* AsSb3S3Te3 (Pm): r²SCAN+D3(BJ) (remark: doubtful: the gap is so narrow that the bands may be inverted) mean electron effective mass 0.19 m_e
* C5CrMo2Zr2 (R3m), -2% uniaxial strain along [0001]: PBEsol+DMFT largest lasting moment of a d shell in the paramagnet 1.419 μB, largest instantaneous moment of a d shell 2.296 μB
* N5Ta2W3 (Amm2), +1% biaxial strain in the (001) plane: PBEsol density of states within about 0.2 eV of the Fermi level 0.399 states/eV per atom, energy relative to the unstrained cell 5.125 meV/atom, mean in-plane stress, positive in tension 7.817 GPa
* BaLa5S8 (I-4): r²SCAN density 5.202 g/cm³, mean distance to the nearest neighbour 2.939 Å, lattice constant a 8.878 Å, lattice constant c 8.816 Å, mean distance from the Ba site to its 8 nearest neighbours 3.154 Å
* MoTaV (Imma), +2.4% shear strain between [010] and [001]: HSE06 calculated band gap 0.00 eV
* ScAl2SiNO (R-3m): PBEsol formation energy -1.38 eV/atom
* Nb3Ti4Ge4 (Immm): SevenNet-l3i5 (machine-learned potential) formation energy -0.46 eV/atom
* Lu2InGa2N5 (I4mm): r²SCAN hole mass (harmonic mean over directions) 0.357 m_e, median energy of the optical transitions 5.644 eV
* IrCoAl2 (P4/mmm), +3% biaxial strain in the (001) plane, other dimensions held: HSE06 density of states within about 0.2 eV of the Fermi level 0.213 states/eV per atom, spin polarisation near the Fermi level -2.99 %, largest spin moment on one atom 1.242 μB
* AsN3O2Si4 (Cc), P1 order with 31% unlike pairs: HSE06 density 3.264 g/cm³, mean distance to the nearest neighbour 1.731 Å, lattice constant a 11.83 Å, lattice constant b 9.091 Å, lattice constant c 5.590 Å, β of the conventional cell 117.8 °
* AuCuZr4 (I422): SevenNet-l3i5 (machine-learned potential) (remark: without LO-TO splitting) highest zone-center phonon frequency 180 cm-1
* MnNiRhZn (Pmmm): PBEsol+SOC net magnetic moment 1.04 μB/atom
* Te4TiZr (P2/m), +2% uniaxial strain along [001], other dimensions held: v2-sregTM calculated band gap 0.00 eV
* La2Zn5Ga3 (P-4m2): PBEsol calculated band gap 0.00 eV
* CuFe2Ni3 (P4/mmm), -0.75% biaxial strain in the (110) plane: PBEsol density of states within about 0.2 eV of the Fermi level 0.744 states/eV per atom, spin polarisation near the Fermi level -39.32 %, largest spin moment on one atom 2.511 μB, energy relative to the unstrained cell 0.896 meV/atom, mean in-plane stress, positive in tension -1.783 GPa
* C4HfSi2W (P3m1), P3m1 order with 10% unlike pairs: MS-PBEl volume 12.4 Å³/atom
* Cd3GeS3Te (Amm2), -1.5% biaxial strain in the (001) plane: HSE06 volume 26.4 Å³/atom
* Mo4S10Zr (P-3m1): rev-vdW-DF2 density of states within about 0.4 eV of the Fermi level 0.476 states/eV per atom
* As9Se4S2 (P-1): r²SCAN density of states within about 0.4 eV of the Fermi level 0.304 states/eV per atom
* ClGeH3 (Cmc21), at 4 GPa: HSE06+BSE refractive index at 589 nm with excitons 2.059
* AgGaTe2 (P-4m2): vdW-DF3-opt2 volume 30.9 Å³/atom; vs expt.: AgGaTe2 (I-42d): volume = 29.51 Å³/atom (diffraction)
* AgSi2Zr (P4/nmm): HSE06 bulk modulus 127 GPa
* O8PbSrW2 (I-4): r²SCAN mean electron effective mass 1.46 m_e
* AsKSn (P63mc), -1% biaxial strain in the (10-10) plane: LDA volume 29.0 Å³/atom; vs expt.: unstrained AsKSn (P63mc): volume = 31.13 Å³/atom (diffraction)
* GeH4 (C2/c): GW (G0W0@HSE06) onset of strong absorption (10 per μm) 5.218 eV, reflectance at 589 nm 10.22 %, refractive index at 589 nm 1.940, extinction coefficient at 589 nm 0.000, refractive index at 193 nm 1.827, extinction coefficient at 193 nm 1.284
* AgPS (Pnma), at 1 GPa: HSE06 volume 20.6 Å³/atom
* tetragonal SrSnO3 (I4/mcm), at 6 GPa: HSE06 onset of strong absorption (10 per μm) 5.635 eV, reflectance at 589 nm 9.226 %, refractive index at 589 nm 1.873, extinction coefficient at 589 nm 0.000, refractive index at 193 nm 2.092, extinction coefficient at 193 nm 0.216
* Ag2Co2In3Sb3 (P3m1), at 2 GPa: HSE06 density of states within about 0.2 eV of the Fermi level 0.359 states/eV per atom
* Al2Au2GeO6 (C2/m): PBEsol calculated band gap 0.76 eV
* GePtS2Te2 (P-3m1): HSE06 calculated band gap 0.00 eV
* VRuNiSi3 (R3m): PET-OMat-S (machine-learned potential) shear modulus (Hill average) 47.66 GPa, Young's modulus (Hill average) 130.8 GPa, elastic constant C11 212.6 GPa, elastic constant C12 141.3 GPa, elastic constant C13 142.6 GPa, elastic constant C33 271.7 GPa
* guanajuatite (Bi2Se3), -0.75% biaxial strain in the (001) plane: MACE-MPA-0 (machine-learned potential) energy relative to the unstrained cell 0.497 meV/atom, mean in-plane stress, positive in tension -0.351 GPa